First-principles data

TiTe2 (titanium(IV) telluride) (space group #194) (cell parameters taken from MoTe2) was studied in r2SCAN+rVV10, where its density of states within about 0.2 eV of the Fermi energy equals 0.451 states/eV per atom.

La2TiVO6 (space group #225) was studied in LDA, where its density of states within about 0.2 eV of the Fermi energy equals 0.454 states/eV per atom, its degree of spin polarisation around E_F equals 19.51 % and its largest atomic spin magnetic moment equals 0.668 μ_B.

Within HSE06@PBE, Rb3As5O9 (space group #157) (cell parameters taken from Cs3As5O9) is found to have a computed smallest direct gap of 4.227 eV.

SrMgSeTe (space group #160) was studied in PET-OMat-S (machine-learned potential), where its lowest ω_opt(Γ) (< 0 if imaginary) equals 82.05 cm-1.

Within SevenNet-l3i5 (machine-learned potential), HfZrN2 (space group #123) (under biaxial strain of +2% in the (001) plane) (remark: without LO-TO splitting) is found to have a top zone-centre optical mode of 465 cm-1.

A sheet of HfTiS2Se2 (under an in-plane biaxial strain of +1.6%) was studied in PBEsol, where its CBM depth below vacuum equals 5.5 eV.

Within rev-vdW-DF2, a sheet of PbO (+2% uniaxial strain along a shortest lattice vector) is found to have an elastic strain energy of 2.200 meV per atom.

Within r2SCAN, Ba2TiSnO6 (space group #38) (+2% [001] uniaxial strain) is found to have a volume per atom of 14 Å3/atom.

beta-tridymite silicon(IV) oxide (under biaxial strain of +1.2% in the (0001) plane) was studied in PET-OMat-S+D3(BJ) (machine-learned potential), where its elastic strain energy equals 4.245 meV per atom and its average in-plane stress (tensile positive) equals 3.272 GPa.

Within PBE, Co4B3 (space group #15) is found to have a volume per atom of 8 Å3/atom.

Within GFN1-xTB (tight binding), SiSn (space group Pm-3m) is found to have a volume per atom of 17 Å3/atom.

Na6MnTe4 (space group #186) (ferromagnetically ordered) was studied in PBEsol, where its cell length a equals 9.986 Å, its c-axis length equals 7.582 Å, its ρ equals 3.567 g/cm3 and its average distance from each atom to its closest neighbor equals 2.910 Å. Experiment gives Na6MnTe4 (P63mc) a = 10.14, c = 7.748 Å.